Calculated properties

formula	space group	system	theory	result	experiment
GaInO3	R32	-0.75% uniaxial strain along [0001]	PBEsol	electron effective mass 0.18 m_e	-
beta′-AgZn	Pm-3m	-	r2SCAN	density of states within about 0.2 eV of the Fermi level 0.236 states/eV per atom; mean Fermi velocity 15.21 10⁵ m/s; shear modulus (Hill average) 26.66 GPa; Young's modulus (Hill average) 73.92 GPa; elastic constant C11 116.8 GPa; elastic constant C12 104.5 GPa	C11 101.9 GPa (ultrasonic pulse-echo data of Matsuo 1980)
NbTi	Pm-3m	-	PBEsol	elastic constant C44 4.69 GPa; Poisson's ratio (Hill average) 0.470; longitudinal speed of sound in a polycrystal 4.763 km/s; transverse speed of sound in a polycrystal 1.135 km/s; elastic Debye temperature 150.9 K	Ti0.5Nb0.5 (alloy): Debye temperature 236 K (calorimetric, read from smoothed curve through measured alloy data)
WMo2Si6	C222	uniaxially strained by +0.8% along [010]	PET-OMAD-S+D3(BJ) (machine-learned potential)	energy relative to the unstrained cell 0.998 meV/atom; uniaxial stress, positive in tension 3.005 GPa	-